formula & space group & expt. & method & remark & result \\
\hline
BaY$_2$ZnO$_5$ & Pnma, #62 & a = 12.337, b = 5.709, c = 7.07 Å (powder X-ray Rietveld refinement, on the paper's own axes) & HSEsol & - & lattice constant a 12.201 Å; lattice constant b 5.647 Å; lattice constant c 7.004 Å \\
cubic Laves phase LaIr$_2$ & - & a = 7.686 Å (C15 Cu2Mg type) & r²SCAN+D4 & - & lattice constant a 7.678 Å \\
pentacalcium fluoride triphosphate (Ca$_5$(PO$_4$)$_3$F) & P6$_3$/m, #176 & a = 9.367, c = 6.884 Å (fluorapatite, synthetic) & MS2 & - & lattice constant a 9.365 Å; lattice constant c 6.875 Å \\
mullite-type Bi$_2$Ga$_4$O$_9$ & - & a = 7.93, b = 8.31, c = 5.92 Å (diffraction, on the paper's own axes) & LAK & - & lattice constant a 8.051 Å; lattice constant b 8.415 Å; lattice constant c 5.964 Å \\
orthorhombic PdSe2 & Pbca & a = 5.741, b = 5.866, c = 7.691 Å (powder, on the paper's own axes) & BLYP & it relaxed far from the starting structure & lattice constant a 5.888 Å; lattice constant b 6.043 Å; lattice constant c 17.360 Å \\
FeB-type YPt & - & - & HSE06 & - & lattice constant a 7.016 Å; lattice constant b 4.528 Å; lattice constant c 5.556 Å \\
NbS$_2$Cl$_2$ & C2/m, #12 & a = 6.278, b = 11.091, c = 6.693 Å (crystal structure determination, on the paper's own axes) & HSE06 & it relaxed far from the starting structure & lattice constant a 6.322 Å; lattice constant b 11.076 Å; lattice constant c 8.117 Å; cell angle β 112.72 degrees \\
spinel mercury chromium selenide & - & a = 10.753 Å (spinel, 298 K) & r²SCAN+D3 & D3 may have made this false & lattice constant a 10.759 Å \\
antifluorite dipotassium selenide & - & a = 7.676 Å (antifluorite) & r²SCAN0 & - & lattice constant a 7.666 Å \\
hexagonal iron monogermanide & - & a = 4.993, c = 4.053 Å (B35 (CoSn-type) kagome, single crystal, 270 K, synchrotron single-crystal XRD) & PBEsol & - & lattice constant a 4.900 Å; lattice constant c 3.980 Å \\
Cs$_2$W$_3$O$_9$(TeO$_3$) & P6$_3$, #173 & a = 7.328, c = 12.408 Å (296 K, diffraction) & HSE06+D3 & - & lattice constant a 7.292 Å; lattice constant c 12.287 Å \\
PbFe12O19 & P63/mmc & a = 5.88, c = 23.02 Å (magnetoplumbite (M-type), 298 K) & HSE06+D3 & D3 may have made this false & lattice constant a 5.857 Å; lattice constant c 22.897 Å \\